Calculated properties

MACE-MPA-0 (machine-learned potential) predicts that Au5Sn (R32, rhombohedral) (+0.8% (10-10) biaxial strain) has a volume of 19.1 Å³ per atom. In experiments on unstrained Au5Sn (R32), the volume is 17.88 Å³/atom (diffraction).